First-principles data

Calculations on cubic AgZnIn [F-43m] with PET-OMAD-S (machine-learned potential) yield a VRH shear modulus G of 3.93 GPa, a Young's modulus E in the Hill approximation of 11.56 GPa, a single-crystal elastic constant C11 of 69.47 GPa, a single-crystal elastic constant C12 of 65.47 GPa, a single-crystal elastic constant C44 of 6.15 GPa and a ν_H of 0.471.
With LDA, we obtain for Na2CrSnI6 [R3] a volume per atom of 33.7 Å³ per atom.
With WC, we obtain for rhombohedral MgCN2 [R-3m] (-2% (0001) biaxial strain) a volume per atom of 10.5 Å³ per atom.
Calculations on tetragonal PtCoSi [P4/nmm] with HISS+SOC yield a volume per atom of 12.2 Å³ per atom.
Calculations on trigonal ordered K0.5Na0.5AgSe [P-3m1] with M05-2X yield a computed energy gap of 3.51 eV.
Calculations on orthorhombic Hf3NbSn2 [Amm2] with TM yield a heat of formation of -0.38 eV per atom.
Calculations on CuBS2 [I-42d] (+1% biaxial strain in the (110) plane) with r²SCAN yield a cell length a of 4.999 angstrom, a length of lattice vector c of 9.133 angstrom, a density ρ of 4.031 g/cm^3, an average nearest-neighbor distance ⟨d_NN⟩ of 2.031 angstrom, a shortest B nearest-neighbour distance of 1.953 angstrom and a maximum first-shell B–neighbour separation r_max of 1.963 angstrom. Experimentally, unstrained CuBS2 (I-42d) has a = 5.044, c = 8.947 Å (powder X-ray diffraction).
With HSE, we obtain for orthorhombic Ca3GeO [Imma] (+2.25% (001) biaxial strain) a computed direct band gap of 0.589 eV, a strain-induced change in total energy of 9.162 meV atom⁻¹ and a half-trace of the in-plane stress tensor (compression negative) of 2.979 GPa. Experimentally, Ca3GeO (Imma) has an optical gap of 0.8 eV (from a Tauc plot for a direct gap, at room temperature, by diffuse reflectance, on a pressed powder).
Calculations on monoclinic ordered ZrS0.5TeSe0.5 [Cm] with r2SCAN+D3(BJ) yield an electronic density of states near the Fermi level (within about 0.4 eV) of 0.131 states/eV per atom and a mixing enthalpy with respect to Cm Zr2SSe3 and Cm Zr2STe3 of -2.966 meV atom⁻¹.
Calculations on trigonal SnCdTe2 [P3m1] with rVV10 yield a density ρ of 5.798 g/cm^3, an average nearest-neighbor distance ⟨d_NN⟩ of 2.962 angstrom, a cell length a of 4.460 angstrom, a length of lattice vector c of 16.17 angstrom and a mean distance d_avg of the 3 nearest atoms from the Sn site of 3.087 angstrom.
With HSE, we obtain for rhombohedral ordered Ba0.5Sr0.5SeO4 [R-3] a volume per atom of 16.1 Å³ per atom.
Calculations on rhombohedral CdAl4As4Te [R3m] with PET-OMat-S (machine-learned potential) yield a volume per atom of 25.6 Å³ per atom.